Crystal; Space group; Theory; Remark; Formation energy [eV/atom]; measured
Mg3Sc2Co2 intermetallic; No. 12; GGA-PBEsol; -; -0.11; -
La8Ga6AlTl intermetallic; No. 42; r²SCAN; doubtful: it includes the strain energy of another functional's geometry; -0.62; -
palladium fluoride PdF2; No. 225; RPA@r²SCAN; -; -0.85; PdF2 (P42/mnm): formation enthalpy = -495 kJ/mol, or -1.71 eV per atom (at 298 K, by solution calorimetry)
NiCu5 intermetallic; No. 164; MACE-MPA-0 (machine-learned potential); -; 0.00; -
C18Cl12; C2/c; rVV10; -; -0.08; -
NiFeBaP2O8; No. 146; OFR2; doubtful: it includes the strain energy of another functional's geometry; -2.10; -
yttrium bismuth telluride Y2BiTe; No. 227; GGA-PBEsol; -; -1.20; -
beta-Fe2PO5; -; GGA-PBEsol; not the ground state; -1.69; -
cesium cadmium aluminum phosphide CsCdAlP2; No. 12; HSE; -; -0.45; -
Sr2SI2; No. 166; r²SCAN+D3(BJ); -; -2.31; -
FeNi3 intermetallic; No. 139; HSE; doubtful: it includes the strain energy of another functional's geometry; -0.17; -
lead ruthenium iron oxide Pb3RuFe2O9; No. 123; rMS-RPBEl; doubtful; -0.89; -